We ran GGA-PBEsol on a film with its surfaces parallel to the (010) planes of Ti₂GaSi (ca. 10 Å thick, in the ordered crystal's own setting, outermost Ga sites occupied by Cd) and found that its work function Φ is 4.3 eV.
When a film with its surfaces parallel to the (110) planes of LiAg (~11 Å thick, outermost Li replaced by Y) is calculated with GGA-PBE, the work function Φ is 3.0 eV.
We ran GGA-PBEsol on a (11-20) film of AuAg (about 9 Å thick ({110} on the underlying cubic axes), with Li for the outermost Ag) and found that its work function Φ is 3.9 eV.
When the (11-20) surface of BiRuO3 [R3c] (8.7 Å film) is calculated with RPBE, the work function Φ is 4.5 eV.
We ran AM05 on TiRh (11-20) [R-3m, No. 166] (10.2 Å slab) and found that its work function Φ is 3.3 eV.
When Ta₂VCN₂ (010) [Amm2, No. 38] (9.0 Å slab) is calculated with GGA-PBE, the work function Φ is 4.3 eV.
We ran GGA-PBEsol on Ni₂Al₅ (100) [C2/m, No. 12] (4.4 Å slab) and found that its work function Φ is 4.4 eV.
When the (11-20) surface of PtSeTe [P3m1] (5.9 Å film) is calculated with GGA-PBE, the work function Φ is 5.1 eV.
When La₄BiSb (100) [I4mm, No. 107] (9.4 Å slab) is calculated with r²SCAN, the work function Φ is 2.8 eV.
When ordered Zr₀.₅Ti₀.₅Si₂ (110) [F222, No. 22] (8.5 Å slab) is calculated with GGA-PBEsol, the work function Φ is 4.0 eV.
We ran GGA-PBE on CaSb₂ (100) [Cmcm, No. 63] (6.8 Å slab) and found that its work function Φ is 3.8 eV.
We ran GGA-PBEsol on a film with its surfaces parallel to the (0001) planes of RuIr (approximately 9 Å in thickness, {0001}-oriented in the parent hexagonal frame, silver in place of the outermost iridium) and found that its work function Φ is 4.6 eV.
We ran LDA on the (11-20) surface of EuGe2-type CaSi2 [P-3m1] (7.8 Å film) and found that its work function Φ is 4.1 eV.
When ordered Hf₀.₂₅Zr₀.₇₅ (0001) [P6₃/mmc, No. 194] (10.2 Å slab) is calculated with PW91, the work function Φ is 4.3 eV.
When φ-AgIn₂ (101) (6.5 Å slab) is calculated with GGA-PBEsol, the work function Φ is 4.1 eV.
We ran GGA-PBE on ordered W₀.₈Mo₀.₂ (110) [C2/m, No. 12] (4.2 Å slab) and found that its work function Φ is 4.4 eV.
We ran PBE+D4 on the (100) surface of Cu3Al [Pmmn] (8.5 Å film) and found that its work function Φ is 4.8 eV.
When TiVC₂ (110) [P4/mmm, No. 123] (16.8 Å slab) is calculated with LDA, the work function Φ is 4.4 eV.
We ran r²SCAN on Ir₄ZnAlB₄ (110) [C2/m, No. 12] (11.3 Å slab) and found that its work function Φ is 4.8 eV.
When the (100) surface of ZrTiSi2 [Pmn21] (7.5 Å film) is calculated with GGA-PBE, the work function Φ is 3.7 eV.
When AgCu (11-20) [P3m1, No. 156] (8.2 Å slab) is calculated with LDA, the work function Φ is 4.7 eV.
When the (110) surface of NiMg [Pm-3m] (12.8 Å film) is calculated with LDA, the work function Φ is 3.8 eV.
We ran GGA-PBEsol on the (111) surface of Cu3Ni [Pm-3m] (6.1 Å film) and found that its work function Φ is 5.1 eV.
When the (010) surface of YNiC2 [Amm2] (6.7 Å film) is calculated with r²SCAN, the work function Φ is 4.3 eV.
When Sc (P63/mmc) is measured, the work function is 3.5 eV. When alpha-Sc (0001) (20.3 Å slab) is calculated with GGA-PBEsol, the work function Φ is 3.5 eV.
Measurements on HfN (Fm-3m) find a work function of 3.7 eV. We ran LDA on rock-salt HfN (110) (9.6 Å slab) and found that its work function Φ is 3.8 eV.
We ran GGA-PBEsol on the (110) surface of CoNiGeSi [Pmm2] (4.4 Å film) and found that its work function Φ is 4.9 eV.
When the (001) surface of MoGe2 [Pnma] (17.1 Å film) is calculated with PW91, the work function Φ is 3.7 eV.
We ran GGA-PBE on CsCl-type CoAl (110) (10.0 Å slab) and found that its work function Φ is 4.9 eV.
When zinc-blende FeN (110) (9.0 Å slab) is calculated with revPBE (remark: doubtful), the work function Φ is 4.7 eV.
When a neutral sulfur-site vacancy (V(S)) in a sheet of TaS₂ (36-atom supercell) is calculated with r²SCAN (remark: doubtful), the work function Φ is 5.1 eV.
We ran LDA on the (100) surface of TiMoN [I-4m2] (4.2 Å film) and found that its work function Φ is 4.1 eV.